Volume, by material and method

### C14Cl2F8 (P21/c)
| source | value | notes |
|---|---|---|
| r2SCAN+D4 | 12.32 Å³/atom | calculated |
| lab | 12.67 Å³/atom | 193 K, diffraction |

### CsNiI3 (P63/mmc)
| source | value | notes |
|---|---|---|
| r2SCAN+U+rVV10 | 37.01 Å³/atom | calculated |
| MACE-MPA-0 (machine-learned potential) | 40.06 Å³/atom | calculated |
| DFT (r2SCAN) | 38.61 Å³/atom | calculated |
| DFT (PBEsol) | 33.72 Å³/atom | calculated |
| r2SCAN+rVV10 | 36.58 Å³/atom | calculated |
| DFT (PBE) | 39.46 Å³/atom | calculated |
| lab | 36.41 Å³/atom | 100 K, diffraction |

### Cs2Pd3US6 (Fmmm)
| source | value | notes |
|---|---|---|
| r2SCAN+rVV10 | 26.09 Å³/atom | calculated |
| lab | 25.98 Å³/atom | 100 K, diffraction |

### Cs2Mo5O16 (C2/c)
| source | value | notes |
|---|---|---|
| DFT (r2SCAN) | 15.88 Å³/atom | calculated |
| lab | 15.62 Å³/atom | diffraction |

### hexagonal MnPtGa
| source | value | notes |
|---|---|---|
| DFT (r2SCAN) | 15.08 Å³/atom | calculated |
| PBE0 | 15.49 Å³/atom | calculated |
| DFT (PBEsol) | 14.31 Å³/atom | calculated |
| B3LYP | 16.16 Å³/atom | calculated |
| DFT (PBE) | 15.07 Å³/atom | calculated |
| hybrid DFT (HSE06) | 15.38 Å³/atom | calculated |
| PET-OMATPES (a learned potential that was trained on r2SCAN), at its own relaxed structure and not DFT's | 15.11 Å³/atom | calculated |
| MS2 | 14.66 Å³/atom | calculated |
| lab | 15.08 Å³/atom | diffraction |

### ZnC4O4·2H2O (C2/c)
| source | value | notes |
|---|---|---|
| DFT (r2SCAN) | 10.13 Å³/atom | calculated |
| r2SCAN+rVV10 | 9.73 Å³/atom | calculated |
| lab | 10.27 Å³/atom | 295 K, diffraction |

### Sr3Cr2O8 (R-3m)
| source | value | notes |
|---|---|---|
| DFT (r2SCAN) | 13.84 Å³/atom | calculated |
| r2SCAN+D3 | 13.68 Å³/atom | calculated |
| DFT (PBEsol) | 13.57 Å³/atom | calculated |
| hybrid DFT (HSE06) | 13.9 Å³/atom | calculated |
| DFT-LDA | 12.99 Å³/atom | calculated |
| r2SCANh | 13.76 Å³/atom | calculated |
| PBE0 | 13.88 Å³/atom | calculated |
| r2SCAN+rVV10 | 13.64 Å³/atom | calculated |
| lab | 13.89 Å³/atom | diffraction |

### C8H4Br2O2 (C2/c)
| source | value | notes |
|---|---|---|
| rVV10 | 12.76 Å³/atom | calculated |
| r2SCAN+rVV10 | 12.67 Å³/atom | calculated |
| r2SCAN+D3(BJ) | 12.92 Å³/atom | calculated |
| SevenNet-0+D3(BJ) (machine-learned potential) | 12.77 Å³/atom | calculated |
| DFT-LDA | 11.54 Å³/atom | calculated |
| lab | 13.29 Å³/atom | 200 K, diffraction |

### cubic antiperovskite Ba3SnO
| source | value | notes |
|---|---|---|
| DFT (r2SCAN) | 32.68 Å³/atom | calculated |
| N12 | 31.67 Å³/atom | calculated |
| hybrid DFT (HSE06) | 32.61 Å³/atom | calculated |
| PET-OMAD-S (machine-learned potential) | 31.64 Å³/atom | calculated |
| revTPSS | 32.27 Å³/atom | calculated |
| DFT (PBEsol) | 31.3 Å³/atom | calculated |
| DFT (PBE) | 33.1 Å³/atom | calculated |
| LC-ωPBE | 32.32 Å³/atom | calculated |
| lab | 32.34 Å³/atom | diffraction |

### Nd2W3O12 (C2/c)
| source | value | notes |
|---|---|---|
| hybrid DFT (HSE06) | 14.72 Å³/atom | calculated |
| DFT (r2SCAN) | 14.58 Å³/atom | calculated |
| lab | 14.36 Å³/atom | 293 K, diffraction |

### C5H5NIBr (P-1)
| source | value | notes |
|---|---|---|
| r2SCAN+rVV10 | 14.11 Å³/atom | calculated |
| lab | 14.92 Å³/atom | 295 K, diffraction |

### KCuCl3 (P21/c)
| source | value | notes |
|---|---|---|
| DFT (PBE) | 28.68 Å³/atom | calculated |
| lab | 24.06 Å³/atom | diffraction |

### TlV3O8 (P21/m)
| source | value | notes |
|---|---|---|
| PBE+U | 15.23 Å³/atom | calculated |
| hybrid DFT (HSE06) | 14.59 Å³/atom | calculated |
| DFT (r2SCAN) | 13.66 Å³/atom | calculated |
| r2SCAN+U | 13.66 Å³/atom | calculated |
| r2SCAN+rVV10 | 13.1 Å³/atom | calculated |
| lab | 13.55 Å³/atom | diffraction |

### C8H5FeNO2S (P-1)
| source | value | notes |
|---|---|---|
| r2SCAN+rVV10 | 11.93 Å³/atom | calculated |
| lab | 12.48 Å³/atom | 100 K, diffraction |

### C4H12Br4PtS2 (P21/c)
| source | value | notes |
|---|---|---|
| r2SCAN+rVV10 | 13.52 Å³/atom | calculated |
| lab | 13.75 Å³/atom | 100 K, diffraction |

### NaAl(CO3)(OH)2 (Imma)
| source | value | notes |
|---|---|---|
| the RPA on the volume (on PBEsol's orbitals) | 9.94 Å³/atom | calculated |
| DFT (PBEsol) | 9.681 Å³/atom | calculated |
| AFQMC on the volume (with the RPA's size correction) | 9.79 Å³/atom | calculated |
| hybrid DFT (HSE06) | 9.84 Å³/atom | calculated |
| DFT (r2SCAN) | 9.74 Å³/atom | calculated |
| PBE+D3(BJ) | 9.903 Å³/atom | calculated |
| DFT-LDA | 9.259 Å³/atom | calculated |
| PET-OMat-S (machine-learned potential) | 10.12 Å³/atom | calculated |
| lab | 9.84 Å³/atom | diffraction |